* HfZrPtS6 (#8): r2SCAN+rVV10 formation energy from the elements -1.37 eV/atom
* Ga6AlP6Sb (#160): PET-OMat-S (machine-learned potential) formation energy from the elements -0.37 eV/atom
* CaPt2ZnGe (P4/nmm): r2SCAN+D3(BJ) formation energy from the elements -0.83 eV/atom
* Sr2GePtO6 (#225): r2SCAN formation energy from the elements -2.03 eV/atom
* MgGdPd4In2 (#166): r2SCAN formation energy from the elements -0.74 eV/atom
* cubic perovskite BaTiO3: PBEsol formation energy from the elements -3.22 eV/atom; vs experiment: BaTiO3 (P4mm): formation enthalpy = -1660 kJ/mol (298 K, Barin's thermochemical tables)
* ScSb2 (#129): AM05 (remark: doubtful: it includes the strain energy of another functional's geometry) formation energy from the elements -0.56 eV/atom
* Nb4Al2CN (#162): PET-OMat-S (machine-learned potential) formation energy from the elements -0.62 eV/atom
* Zr2NiAs2 (#194): MS-PBEl formation energy from the elements -1.09 eV/atom
* PbSn4HgSe6 (#10): MS-PBEl formation energy from the elements -0.30 eV/atom
* Zn4HgS2Te3 (#8): PBEsol+D3 (remark: doubtful: it includes the strain energy of another functional's geometry) formation energy from the elements -0.43 eV/atom
* Mg3Lu4Ga (#123): WC (remark: doubtful: it includes the strain energy of another functional's geometry) formation energy from the elements -0.16 eV/atom
* PdAl2F5 (#123): r2SCAN formation energy from the elements -1.24 eV/atom
* Cr8N (#136): PET-OMat-S (machine-learned potential) formation energy from the elements -0.07 eV/atom
* Sn2C11Si (#160): PET-MAD-S 1.6 (machine-learned potential) formation energy from the elements 0.58 eV/atom
* NbSeS (#164), ordered P-3m1 structure with 12% unlike-atom pairs: rSCAN (remark: doubtful: it includes the strain energy of another functional's geometry) formation energy from the elements -1.08 eV/atom
* CoCr2TiSe6 (#146): PET-OMat-S (machine-learned potential) formation energy from the elements -0.57 eV/atom
* Co4Ga3Ge (#146): LDA (remark: doubtful: it includes the strain energy of another functional's geometry) formation energy from the elements -0.32 eV/atom
* SnO2 (#12): SCAN (remark: doubtful: it includes the strain energy of another functional's geometry) formation energy from the elements -1.87 eV/atom; vs experiment: SnO2 (P42/mnm): formation enthalpy = -579 kJ/mol (298 K)
* Ni3Cu3Ga2 (#47): r2SCAN formation energy from the elements -0.22 eV/atom
* HgFeRh4Al2 (#123): MACE-MPA-0 (machine-learned potential) formation energy from the elements -0.47 eV/atom
* Ba2CuAgSb2 (#187): WC (remark: doubtful: it includes the strain energy of another functional's geometry) formation energy from the elements -0.75 eV/atom
* CuAgTlAlS4 (#82): PBEsol formation energy from the elements -0.49 eV/atom
* Y2PdPtGa4Al8 (#139): PBEsol formation energy from the elements -0.60 eV/atom